First-principles data

r2SCAN meta-GGA run on As1 Co2 Mn1 [Fm-3m] finished: V/N = 11.8 Å³/atom
r2SCAN meta-GGA run on Ag5 Pm1 Zn1 [P42/mmc] finished: V/N = 19.1 Å³/atom
r2SCAN meta-GGA run on ordered Rb0.5Li0.5NO3 [P1] finished: V/N = 14.7 Å³/atom
rev-vdW-DF2 run on ordered AuI0.5Cl0.5 [I41md] finished: V/N = 29.5 Å³/atom
DFT (PBE) run on lead diphosphate (Pb2P2O7) [C2/m] finished: V/N = 15.7 Å³/atom [lab value: Pb2P2O7 (P-1): volume 13.86 Å³/atom (diffraction)]
r2SCAN meta-GGA run on ordered Mg0.5Zn0.5TiO3 [P-1] finished: V/N = 10.3 Å³/atom
r2SCAN meta-GGA run on Cu1 O5 Pb4 [P21/m] finished: V/N = 20.9 Å³/atom
r2SCAN meta-GGA run on Rh2Pt6B [Fm-3m] finished: V/N = 14.4 Å³/atom
r2SCAN meta-GGA run on potassium aluminium tetrafluoride (KAlF4) [P4/mbm] finished: V/N = 13.0 Å³/atom [lab value: volume 13.04 Å³/atom (diffraction)]
r2SCAN meta-GGA run on B1 Na1 Np1 O5 [P63/mmc] finished: V/N = 11.9 Å³/atom
r2SCAN meta-GGA run on Ge1 O6 Si2 [C2] finished: V/N = 12.9 Å³/atom
r2SCAN meta-GGA run on Rh3IrAl4 [Im-3m] finished: V/N = 13.3 Å³/atom
r2SCAN meta-GGA run on Ni5 Sc1 [F-43m] finished: V/N = 12.2 Å³/atom [lab value: Ni5 Sc1 (P6/mmm): volume 12.34 Å³/atom (diffraction)]
r2SCAN+D3 run on Hg2Cl [I4/mmm] finished: V/N = 27.1 Å³/atom
DFT (PBE) run on Heusler Fe2TiSi finished: V/N = 11.5 Å³/atom
r2SCAN meta-GGA run on O4 Os1 Rb2 [Cmc21] finished: V/N = 18.1 Å³/atom
r2SCAN meta-GGA run on Fe5 Pt4 Zr1 [P4/m] finished: V/N = 14.4 Å³/atom
DFT (PBE) run on RbFeSi2O6 [Fdd2] finished: V/N = 17.4 Å³/atom
r2SCAN+U+rVV10 run on vanadium(IV) oxybromide (VOBr2) [C2/c] finished: V/N = 23.6 Å³/atom
DFT (PBE) run on F7 K1 Sc2 [Cmmm] finished: V/N = 14.5 Å³/atom
r2SCAN meta-GGA run on Cu4 Ga1 [I4/m] finished: V/N = 12.0 Å³/atom
r2SCAN meta-GGA run on Ca2 Cu1 Fe1 N2 [P42/mcm] finished: V/N = 15.4 Å³/atom
r2SCAN+rVV10 run on Hg3 I2 Te2 [Pmmn], spin-unpolarized finished: V/N = 36.0 Å³/atom [lab value: Hg3 I2 Te2 (C2/c): volume 34.77 Å³/atom (diffraction)]
DFT (PBE) run on Cs3 Sb1 Se4 [I-43m], spin-unpolarized finished: V/N = 43.4 Å³/atom